Simulation summary

[PBEsol] tantalum nickel boride (TaNi2B2) (I4/mmm, tetragonal): softest optical mode frequency at q = 0 (negative if unstable) = 160.2 cm^-1, 300 K lattice-scattering resistivity in the basal plane = 17.80 μΩ-cm, phonon-limited resistivity along the c axis at 300 K = 7.152 μΩ-cm, total EPC strength λ = 0.287, electron mean free path (EMFP) at 300 K = 8.651 nm
[r2SCAN] rock salt strontia (Fm-3m, cubic): volume per atom = 17 Å³ per atom [expt.: volume 17.18 Å³/atom (diffraction)]
[PBEsol+DMFT] RuCu3Ni2 (P3m1): largest persistent d-electron local moment in the paramagnet = 0.350 μB, largest instantaneous d-electron local moment = 1.544 μB, QP mass enhancement = 1.873
[TASK] Ba2AuInO4 (P4/mmm): theoretical smallest valence-to-conduction band gap at the same k-point = 2.982 eV
[PBEsol+SOC] intermetallic Fe3Ga (Immm, orthorhombic), under uniaxial strain of -1% in the [010] direction: density of states N(E) averaged over approximately EF ± 0.2 eV = 0.702 states/eV per atom, highest spin magnetic moment among all atomic sites = 2.346 μB, largest single-atom μ_orb (magnitude) = 0.073 μB [expt.: unstrained Fe3Ga (Fm-3m): ordered moment 1.5 μB (for Fe, 298 K, site A)]
[vdW-DF-cx] SSe7Sn2W2 (P3m1, trigonal): density of states N(E) averaged over approximately EF ± 0.4 eV = 0.216 states/eV per atom
[vdW-DF3-opt1] bismuth sulfide bromide (P3m1, trigonal) (remark: without LO-TO splitting): highest optical phonon frequency at Γ = 254 cm^-1 [expt.: BiSBr (Pnma): highest zone-centre phonon 287 cm⁻¹ (at room temperature, by Raman spectroscopy, on crystals)]
[TASK] B2Ba2MgO6 (R-3m, rhombohedral): theoretical Eg = 6.7 eV
[PBEsol] Ge4OS7 (P1, triclinic): volume per atom = 22 Å³ per atom
[PBEsol] CsRbH4As2 (Pm): electron band mass = 0.31 m0
[PBEsol] chromium titanium cobalt silicide (CrTiCoSi) (F-43m, cubic): density of states N(E) averaged over approximately EF ± 0.2 eV = 1.067 states/eV per atom, average vF = 1.378 10⁵ m/s, spin polarization ratio near the Fermi energy = -88.88 %, modulus of rigidity (Hill average) = 94.05 GPa, aggregate Young's modulus Y (VRH) = 246.9 GPa, elastic stiffness constant C11 = 327.2 GPa
[r2SCAN] stannite Cu2HgSe4Sn (I-42m, tetragonal): formation energy per atom = -0.3 eV/atom
[MS-PBEl] intermetallic NbPtGa (F-43m, cubic), under uniaxial strain of -1% in the [001] direction: theoretical Eg = 0.6 eV
[r2SCAN] intermetallic BaLa3Al8 (P3m1, trigonal): volume per atom = 23 Å³ per atom
[r2SCAN] Ag2CuS4Si (I-4, tetragonal): theoretical Eg = 0.0 eV
[r2SCAN] RbFeF6 (R-3m) (remark: doubtful): electron band mass = 6.38 m0
[HSEsol+SOC] hexagonal titanium diboride: density of states N(E) averaged over approximately EF ± 0.4 eV = 0.109 states/eV per atom
[BEEF-vdW] BiSbSeTe2 (P2/m, monoclinic) (remark: without LO-TO splitting): highest optical phonon frequency at Γ = 161 cm^-1
[BEEF-vdW] La3Pt6CuAu2 (C2/m) (remark: doubtful: it includes the strain energy of another functional's geometry): formation energy per atom = -0.7 eV/atom
[r2SCAN] Mg2Zn2SnGeO8 (C2/m): theoretical Eg = 2.9 eV
[SOGGA] intermetallic IrPdCuGa (F-43m, cubic), biaxially strained by -1% in the (001) plane: volume per atom = 13 Å³ per atom
[PET-OMat-S (machine-learned potential)] AlBiIn4P4 (Imm2, orthorhombic): formation energy per atom = -0.2 eV/atom
[AFQMC] magnesium thallium fluoride (MgTlF3) (Pm-3m, cubic): cohesive energy per atom = 4.338 eV/atom
[r2SCAN] MgMnAu3Sn (R3m) (remark: not the ground state): density of states N(E) averaged over approximately EF ± 0.4 eV = 0.386 states/eV per atom, spin polarization ratio near the Fermi energy = -25.89 %, highest Gamma-point phonon wavenumber of the calculated cell = 242.6 cm^-1, highest spin magnetic moment among all atomic sites = 4.359 μB